First-principles data

dibromogermane (space group No. 15) by r2SCAN+D4 => mass per unit volume 3.10 g/cm³, signed distance to the hull of all other phases (positive above) 27 meV/atom
V4LiO5 (space group No. 6) by r2SCAN+U => average volume per atom 10 Å^3/atom
VCo2O4 (space group No. 141) by r2SCAN+U => enthalpy of formation -1.8 eV atom⁻¹
In2Pt3Mn2 (space group No. 35) by r²SCAN => enthalpy of formation -0.5 eV atom⁻¹
cesium nickel chloride (space group No. 194) by r2SCAN+rVV10 => maximum magnetic moment on an individual atom 1.59 Bohr magnetons, μ0M 0.00 T, energy change from FM to the most stable non-FM ordering -5.6 meV per magnetic atom; vs experiment: ordered moment 1.05 μB (for Ni, extrapolated to 0 K)
Ni2SBr2 (space group No. 164) by r2SCAN+rVV10 => maximum magnetic moment on an individual atom 1.39 Bohr magnetons, μ0M 0.00 T, energy change from FM to the most stable non-FM ordering -190 meV per magnetic atom
LiAlS2 (space group Pna21) by r2SCAN+rVV10 => mass per unit volume 2.07 g/cm³, signed distance to the hull of all other phases (positive above) -77 meV/atom, cohesion energy 4.35 eV atom⁻¹
hexagonal NiMg2, no spin by r²SCAN => enthalpy of formation -0.1 eV atom⁻¹; vs experiment: NiMg2 (hexagonal, P6222): formation enthalpy -12.4 kcal/mol (298 K)
ZrCaCsF7 (space group No. 63) by r²SCAN => theoretical bandgap 6.8 eV
AuGdSi (space group No. 194) by r²SCAN => enthalpy of formation -0.9 eV atom⁻¹
Ta4As3Te2 (space group No. 160) by r2SCAN+rVV10 => magnetic moment 0.0 μ_B/atom
PbTlXeF3 (space group No. 129) by r2SCAN+rVV10 => magnetic moment 0.0 μ_B/atom